crystal  space group  system  functional  remark  result  observed
Au3 S1 Se3 Ta1  R3m  -  DFT-PBEsol  -  bulk modulus 37 GPa  -
Cd2Zn2S3Se  R3m  -  HLE16  -  electron band mass 0.25 mₑ  -
Au3 K1 Na2 P1 Sb1  R3m  -  DFT-r2SCAN  -  lattice parameter a 5.866 angstrom; c lattice constant 20.06 angstrom; mass per unit volume 6.907 g/cm³; average nearest-neighbor distance ⟨dNN⟩ 2.761 angstrom  -
beta-HgS  -  -  DFT-PBEsol  doubtful  average κL at 300 K 1.689 W/m·K; Tr(κL)/3 at 300 K with zero isotopic mass variance 1.693 W/m·K  -
MgO2  Pa-3  -3% biaxial strain in the (001) plane  DFT-r2SCAN  without LO-TO splitting  maximum zone-center phonon frequency (no LO-TO splitting) 932 1/cm  -
Hg1 O4 S1  Pmn21  -  DFT-r2SCAN  without LO-TO splitting  maximum zone-center phonon frequency (no LO-TO splitting) 1098 1/cm  -
H6 Rb1 Ru1 Y1  F-43m  on the lattice of KYRuH6  DFT (LDA)  -  theoretical E_gap 2.01 eV  -
H4 Rb4 S1 Se2 Te1  Cm  -  PET-OMat-S+D3(BJ) (machine-learned potential)  -  min. optical phonon freq. at Γ (imag. as negative) 21.66 1/cm  -
Cs3Au2Cl  P4/mmm  -  rMS-RPBEl  -  mean atomic volume 44.9 Å³/atom  -
Ge1 S5 Se1 Sn2  P3m1  -  MACE-MPA-0+D3(BJ) (machine-learned potential)  -  arithmetic mean of the Voigt and Reuss shear moduli 18.56 GPa; Hill-averaged Young's modulus 47.82 GPa; elastic constant C11 121.6 GPa; elastic constant C12 51.18 GPa; elastic constant C13 12.78 GPa; elastic constant C33 31.35 GPa  -
Au1 Ga1 Y1 Zn2  I-4m2  -  rMS-RPBEl  -  density of states within about 0.2 eV of the Fermi energy 0.464 states/eV per atom  -
ZrCoBi  F-43m  -1% uniaxial strain along [110]  DFT-r2SCAN  -  mass per unit volume 10.13 g/cm³; average nearest-neighbor distance ⟨dNN⟩ 2.662 angstrom; minimum first-shell distance around Zr 2.659 angstrom; first-shell Zr bond distance (max.) 2.690 angstrom; average transverse strain 0.299 %  -
Ge1 N2 Zn1  I-42d  -  DFT-r2SCAN  -  mean atomic volume 11.3 Å³/atom  Ge1 N2 Zn1 (Pna21): volume 11.40 Å³/atom (diffraction)
Ag3 Cu1  I4/mmm  -  EAM (force field)  -  mean atomic volume 16.0 Å³/atom  -
HfZr2SnC4  P3m1  -  HLE17  -  direction-averaged hole mass mh (harmonic mean) 1.256 mₑ  -
SrNiSi  P4/nmm  -  DFT-PBEsol  -  mean atomic volume 22.5 Å³/atom  -
Cs1 Li2 Rb1 Se2  P4mm  -  AM05  -  theoretical E_gap 2.36 eV  -
Pd3 W1  I4/mmm  +1% uniaxial strain along [110]  EAM (force field)  -  E_strained − E_unstrained 0.463 meV/atom; uniaxial stress (tension positive) 0.879 GPa  -
Li2CrOCl5  Cm  -  DFT-PBEsol  -  min. optical phonon freq. at Γ (imag. as negative) 30.90 1/cm  -
SiSn  R-3m  +1% uniaxial strain along [0001]  LAK  -  density of states within about 0.2 eV of the Fermi energy 0.166 states/eV per atom; ⟨vF⟩ 4.470 10⁵ m/s  -
S3 Sn2 Sr1  I4/mmm  -  DFT-HSE06  -  median energy of optical excitations 2.908 eV  -
Ca1 O3  Aea2  +1% biaxial strain in the (001) plane  DFT-PBEsol  -  mean atomic volume 12.0 Å³/atom  -
hcp Ti  -  -  DFT-r2SCAN  -  mean atomic volume 17.3 Å³/atom  volume 17.66 Å³/atom (diffraction)
Au1 V1  P4/nmm  on the lattice of TiAu  DFT-PBEsol  -  density of states within about 0.2 eV of the Fermi energy 1.077 states/eV per atom; ⟨vF⟩ 2.441 10⁵ m/s; spin polarization around the Fermi energy 14.19 %; maximum site-projected spin moment 0.584 μB  -
TaIrSi  F-43m  -  DFT-HSE06  -  electron band mass 0.27 mₑ  -
MnV3Se8  P-3m1  -  DFT-HSE06  doubtful: it includes the strain energy of another functional's geometry  ΔE_mix vs. P-3m1 MnSe2 and P-3m1 VSe2 -5.102 meV/atom  -
Hf4 S6 Se4 Zr1  P3m1  -  optB88-vdW  doubtful: it includes the strain energy of another functional's geometry  ΔEf -1.63 eV/atom  -
TiPtSTe3  Pm  -  r2SCAN+D3(BJ)-ATM  -  density of states within about 0.2 eV of the Fermi energy 0.145 states/eV per atom  -
P4 Si3  P63/m  -  BEEF-vdW  doubtful: the gap is so narrow that the bands may be crossed or inverted  theoretical E_gap 0.13 eV  -
As1 S2 Sc3 Se4  Cm  +2.25% uniaxial strain along [010], other dimensions held  HSE03  -  theoretical E_gap 1.36 eV  -
Pb1 Si1 Sn2  I-42d  -  DFT (LDA)  -  mean atomic volume 30.0 Å³/atom  -
Cu1 Mg1 P1  F-43m  -  OFR2  -  theoretical E_gap 0.99 eV  -